{"compound": "trigonal InBNP", "space_group": "P3m1", "system": "at 2.5 GPa", "method": "DFT (PBEsol)", "volume [Å³/atom]": 13.5}
{"compound": "tetragonal HfTi2Au", "space_group": "P4/mmm", "method": "hybrid DFT (HSE06)", "volume [Å³/atom]": 18.4}
{"compound": "rhombohedral ordered In0.25Al0.75As0.5Sb0.5", "space_group": "R3m", "method": "DFT (r2SCAN)", "volume [Å³/atom]": 27.5}
{"compound": "NaLi2AgHfS4", "space_group": "P-42m", "method": "DFT (PBEsol)", "volume [Å³/atom]": 23.9}
{"compound": "tetragonal In3IrAu2", "space_group": "P4/mmm", "method": "hybrid DFT (HSE06)", "volume [Å³/atom]": 18.8}
{"compound": "rhombohedral vanadium sesquioxide", "method": "DFT (r2SCAN)", "remark": "doubtful", "volume [Å³/atom]": 10.0, "experimental value": "volume 9.86 Å³/atom (diffraction)"}
{"compound": "trigonal SnPbGe2Te6", "space_group": "P312", "system": "-1% biaxial strain in the (0001) plane", "method": "rVV10", "volume [Å³/atom]": 33.3}
{"compound": "Sn2GeSe3", "space_group": "P3m1", "method": "MACE-MPA-0 (machine-learned potential)", "remark": "doubtful", "volume [Å³/atom]": 25.9}
{"compound": "tetragonal ordered FeRh3Al0.5Ga1.5", "space_group": "I4mm", "method": "hybrid DFT (HSE06)", "volume [Å³/atom]": 13.4}
{"compound": "monoclinic InSbSeTe2", "space_group": "C2/m", "system": "+1% uniaxial strain along [010]", "method": "rVV10", "volume [Å³/atom]": 31.6}
{"compound": "TiSi3C4", "space_group": "P3m1", "system": "+1.6% uniaxial strain along [1-100]", "method": "DFT (PBEsol)", "volume [Å³/atom]": 11.1}
{"compound": "cubic manganese hexafluorozirconate", "space_group": "Fm-3m", "method": "DFT (PBEsol)", "volume [Å³/atom]": 17.3}
{"compound": "hexagonal BaCdPb", "space_group": "P63/mmc", "method": "DFT (PBEsol)", "volume [Å³/atom]": 33.5}
{"compound": "hexagonal KIF2", "space_group": "P63/mmc", "system": "+3% biaxial strain in the (10-10) plane", "method": "DFT (r2SCAN)", "volume [Å³/atom]": 26.6}
{"compound": "AgAl", "space_group": "Pmmn", "method": "PET-OMAD-S (machine-learned potential)", "volume [Å³/atom]": 16.1, "experimental value": "AgAl (R-3m): volume 17.18 Å³/atom (diffraction)"}
{"compound": "tetragonal Pt3IrSi2", "space_group": "P-4m2", "method": "DFT (r2SCAN)", "volume [Å³/atom]": 15.1}
{"compound": "ZrSn2S2Se4", "space_group": "P3m1", "system": "+2.4% uniaxial strain along [0001]", "method": "DFT (LDA)", "volume [Å³/atom]": 23.7}
{"compound": "orthorhombic SnSeS", "space_group": "I212121", "method": "DFT (PBEsol)", "volume [Å³/atom]": 29.0}
{"compound": "Al5P4As", "space_group": "R3m", "method": "DFT (PBEsol)", "volume [Å³/atom]": 20.9}
{"compound": "trigonal Sc2GaAl3N6", "space_group": "P3m1", "method": "PET-MAD-S 1.6 (machine-learned potential)", "volume [Å³/atom]": 9.4}
{"compound": "AgPt", "space_group": "P4/mmm", "system": "1 + 1 superlattice", "method": "PET-OMAD-S (machine-learned potential)", "volume [Å³/atom]": 15.7}
{"compound": "orthorhombic Zr3WN4", "space_group": "Pmm2", "method": "vdW-DF-C09", "volume [Å³/atom]": 11.3}
{"compound": "tetragonal Ti4RuPd", "space_group": "P4/mmm", "system": "-3% biaxial strain in the (001) plane", "method": "PET-MAD-S 1.6 (machine-learned potential)", "volume [Å³/atom]": 15.5}
{"compound": "tetragonal TiCrC", "space_group": "P4/nmm", "method": "SCAN+rVV10", "volume [Å³/atom]": 10.7}
{"compound": "La4Pd3O8", "space_group": "I4/mmm", "system": "+0.8% biaxial strain in the (001) plane", "method": "hybrid DFT (HSE06)", "volume [Å³/atom]": 14.8}
{"compound": "Rh2Cu3", "space_group": "R-3m", "system": "+1% biaxial strain in the (0001) plane", "method": "HSE03", "volume [Å³/atom]": 12.9}
{"compound": "CsCl-type iron monosilicide", "method": "TM", "volume [Å³/atom]": 10.2}
{"compound": "Co2FeAl", "space_group": "Fm-3m", "method": "optB88-vdW", "volume [Å³/atom]": 11.5}
{"compound": "tetragonal Ru2Ga3", "space_group": "I4/mmm", "method": "hybrid DFT (HSE06)", "volume [Å³/atom]": 13.7}
{"compound": "orthorhombic Al3N2P", "space_group": "Imm2", "method": "DFT (LDA)", "volume [Å³/atom]": 12.8}
{"compound": "monoclinic Cu3AuAg", "space_group": "C2/c", "method": "BEEF-vdW", "volume [Å³/atom]": 15.0}
{"compound": "orthorhombic BaTiMnAs2O", "space_group": "Pmmm", "method": "hybrid DFT (HSE06)", "remark": "doubtful", "volume [Å³/atom]": 19.9}